Within r2SCAN, a sheet of Mo3WSe2Te6 (remark: doubtful) is found to have an ionization energy of 4.64 eV.

Ga5Al3N3As5 [P3m1] was studied in PBE (remark: doubtful: it includes the strain energy of another functional's geometry), where its formation energy equals -0.25 eV per atom.

Zr2SnPtS8 [C2/m] was studied in PBE+D3(BJ), where its volume equals 21.1 Å³ per atom.

In the lab, Al0.5In0.5P (alloy, F-43m) shows a smallest direct gap of 2.61 eV (film, 6e+17 carriers per cm³, p-type cladding layer in laser structure, photoreflectance). The (11-20) surface of InAlP2 [R3m] (9.9 Å film) was studied in HSE06, where its calculated smallest direct gap equals 2.025 eV.

Within r2SCAN, a Ti_Zr center in ZrTa2C3 [P-3m1] (1-in-4 replacement) is found to have a density of states within about 0.4 eV of the Fermi level of 0.295 states/eV per atom.

Within WC, a free-standing 2D crystal of Hf2ZrS6 is found to have an electron affinity of 5.32 eV.

Ag4WO4 [I4/mmm] was studied in PBE (remark: doubtful: it includes the strain energy of another functional's geometry), where its formation energy equals -0.64 eV per atom.

Within MACE-MPA-0 (machine-learned potential), the (110) surface of PdPt2Ni [Pmmm] (8.9 Å film) is found to have a surface energy of 1.56 J/m².

As measured, bulk ZnSe0.5Te0.5 (alloy, F-43m) has a band gap of 2.3 eV. Within PBE+D3(BJ), the (11-20) surface of Zn2SeTe [P3m1] (film thickness 4.2 Å) is found to have a calculated smallest direct gap of 2.651 eV.

MnS [R-3m] was studied in RPBE, where its calculated widest gap near the Fermi level equals 0.580 eV and its calculated gap between filled and empty levels equals 0.580 eV.

Within r2SCAN, the (100) surface of CdHgS2 [Pmn21] (film thickness 12.7 Å) is found to have an ionization energy of 5.95 eV.

The (11-20) surface of SrAlSnH [P3m1] (film thickness 4.5 Å) was studied in PET-OMat-S (machine-learned potential), where its surface energy equals 0.68 J/m².

Within r2SCAN, the (100) surface of PtNiGe [Pmmn] (9.8 Å film) is found to have a work function of 4.81 eV.

A V_Ge× center in Hf2Ge [I4/mcm] (24-atom supercell at -2% (001) epitaxial strain) was studied in PBE, where its density of states within about 0.4 eV of the Fermi level equals 0.561 states/eV per atom.

Within LDA, the (001) surface of MgPb [Pmma] (film thickness 10.7 Å) (remark: doubtful: it includes the strain energy of another functional's geometry) is found to have a surface energy of 0.53 J/m².

Within PBEsol, GaVC2 [P63mc] is found to have a calculated smallest direct gap of 1.023 eV.

A V_Al× center in Mo3Al2C [P4132] (vs. pure elements, 24 atoms/cell) was studied in PBEsol, where its formation energy equals 0.96 eV.

A S_C center (site 3 of 5) in Si6C5Ge [Cm] (1-in-15 replacement) was studied in PBE, where its density of states within about 0.4 eV of the Fermi level equals 0.146 states/eV per atom.

Within PBE+D3(BJ), P2SeS2 [Cm] is found to have a mean distance from Se to its 3 nearest neighbours of 2.479 Å and a mean distance from S to its 3 nearest neighbours of 2.358 Å.

When BN (hexagonal (layered), P63/mmc) is measured, the smallest direct gap is 6.42 eV (film, 300 K, photocurrent excitation spectroscopy). Within rev-vdW-DF2, a free-standing 2D crystal of r-boron nitride (N = 2 layers) is found to have a calculated smallest direct gap of 4.549 eV.

Within PBEsol, W substituting for Mo in MoGeSi [I4mm] (1 in 9) is found to have a lattice constant a of 3.247 Å, a lattice constant c of 8.012 Å, a mean distance from the doped site to its 10 nearest neighbours of 2.656 Å and a change in volume per atom of 0.091 %.

A P_O center in pyrite-type HAlO2 (1-in-16 replacement) was studied in r2SCAN, where its net spin moment of the cell equals 1 μB and its largest spin moment on one atom equals 0.184 μB.

Within r2SCAN, the (111) surface of diamond-cubic germanium (d_slab = 16.3 Å, hydrogen termination) (remark: doubtful: it includes the strain energy of another functional's geometry) is found to have a surface energy relative to the bulk and H2 molecules of 0.316 J/m².

Sc2Ge2S5 [P-3m1] was studied in rev-vdW-DF2, where its volume equals 20.7 Å³ per atom.